Calculated properties

| Compound | Symmetry | Case | Functional | Remark | Volume [Å³/atom] | experimental value |
|---|---|---|---|---|---|---|
| SrO2 | I4/mmm | at 6 GPa | DFT (LDA) | - | 12 | SrO2 (I4/mmm) at ambient pressure: volume = 13.76 Å³/atom (diffraction) |
| orthorhombic RuGe | Pnma | - | PET-MAD-S 1.6 (machine-learned potential) | - | 15 | - |
| Ca5Ga2P4 | Cmce | - | DFT-PBEsol | - | 26 | - |
| BaNiO2 | Cmcm | +1.6% biaxial strain in the (100) plane | DFT-r2SCAN | - | 16 | unstrained BaNiO2 (Cmcm): volume = 15.58 Å³/atom (diffraction) |
| ZrNbSnS6 | P-31c | - | rev-vdW-DF2 | - | 22 | - |
| orthorhombic Ca2CdZnSe4 | Pmm2 | - | DFT-r2SCAN | - | 30 | - |
| BaNbSbO6 | P312 | - | DFT-r2SCAN | - | 16 | - |
| Hg4SiGe3 | R3m | - | DFT-PBEsol | - | 26 | - |
| MgTaO2 | C2/m | - | DFT-PBEsol | doubtful: it relaxed to a cell whose proportions differ from the given one's by over 8% | 10 | - |
| Ti8Ru3Ag | P4/mmm | - | WC | - | 15 | - |
| rhombohedral KBrF6 | R-3m | - | DFT (LDA) | - | 14 | - |
| rhombohedral Co2CrGaO6 | R3 | - | MACE-MPA-0 (machine-learned potential) | - | 10 | - |
| triclinic C7H10O5 | P1 | at a pressure of 2 GPa | MACE-MPA-0+D3(BJ) (machine-learned potential) | doubtful: it relaxed to a cell whose proportions differ from the given one's by over 8% | 8 | C7H10O5 (P1) at ambient pressure: volume = 8.71 Å³/atom (100 K, diffraction) |
| CuPS3 | P42/mnm | - | MACE-MPA-0 (machine-learned potential) | - | 22 | - |
| beta-tin Si | I41/amd | - | GFN1-xTB (tight binding) | - | 17 | Si (Fd-3m): volume = 20.02 Å³/atom (diffraction) |
| K3NbO2SeS | Cm | - | DFT-r2SCAN | - | 28 | - |